Calculated properties

## lanthanum niobate (space group P2/c)
DFT (PBEsol) results
V/N: 13.5 Å³/atom
experimental value: LaNbO4 (C2/c): volume 13.85 Å³/atom (diffraction)

## CuZn2InSe4 (space group I-42m), at 2 GPa
DFT (PBE) results
lowest optical phonon frequency at Γ (imaginary shown as negative): 59.32 cm^-1